DFT results

Within r2SCAN, LiYCo2Ni2 in Imm2 is found to have a net spin moment of 0.6 μ_B/atom.
K4BaAs2 in P-4m2 was studied in PBE, where its net spin moment equals 0.0 μ_B/atom.
Ta4NiP in P4/mcc was studied in r2SCAN, where its net spin moment equals 0.0 μ_B/atom.
Sr2LuTaO6 in R-3 was studied in r²SCAN+rVV10, where its net spin moment equals 0.0 μ_B/atom.
K2PtTe in Cmcm was studied in r²SCAN+rVV10, where its net spin moment equals 0.0 μ_B/atom.
Experimentally, CdVO3 (Pnma) has a net moment of 0.2 μB/atom (roughly, at 2 K, by SQUID magnetometry, on a polycrystal). CdVO3 in R-3c was studied in r2SCAN, where its net spin moment equals 0.2 μ_B/atom.
GdNbC2 in P63/mmc was studied in r2SCAN, where its net spin moment equals 1.8 μ_B/atom.
Within r²SCAN+U, BaTiF5 in Imma is found to have a net spin moment of 0.0 μ_B/atom.
Within rev-vdW-DF2, Li2HfS3 in P21/m is found to have a net spin moment of 0.0 μ_B/atom.
Within r2SCAN, Ce3Np2O10 in R-3m (remark: the magnetic order is undecided) is found to have a net spin moment of 0.4 μ_B/atom.
V6CoRh in Pm-3 was studied in r2SCAN, where its net spin moment equals 0.0 μ_B/atom.
Within r2SCAN, tungsten pentachloride in C2/m is found to have a net spin moment of 0.2 μ_B/atom.
Within r2SCAN, anti-Ruddlesden–Popper Ca4As2O is found to have a net spin moment of 0.0 μ_B/atom.
Within r2SCAN, Mn2Ir in I4/mmm is found to have a net spin moment of 0.0 μ_B/atom.
Within r²SCAN+U, spiroffite (Mn2Te3O8) is found to have a net spin moment of 0.0 μ_B/atom.
CsTlTiO3 in P21/m was studied in HSEsol, where its net spin moment equals 0.0 μ_B/atom.
LaPtBe4 in P-6m2 was studied in r2SCAN, where its net spin moment equals 0.0 μ_B/atom.
Within r2SCAN, NaFeN2 in I-42d is found to have a net spin moment of 0.0 μ_B/atom.
Within r2SCAN, Li5NiN2 in P6/mmm is found to have a net spin moment of 0.1 μ_B/atom.
Ba2CaCl6 in P21/c was studied in r²SCAN+rVV10, where its net spin moment equals 0.0 μ_B/atom.
Within r²SCAN+U, Li3FeIn2O6 in C2/m is found to have a net spin moment of 0.0 μ_B/atom.
cubic double perovskite barium yttrium ruthenate was studied in HSE06, where its net spin moment equals 0.0 μ_B/atom.
Li7Sn3 in P21/m was studied in PBE, where its net spin moment equals 0.0 μ_B/atom.
Within r²SCAN+D4, Zr3Te4I4 in P3m1 is found to have a net spin moment of 0.0 μ_B/atom.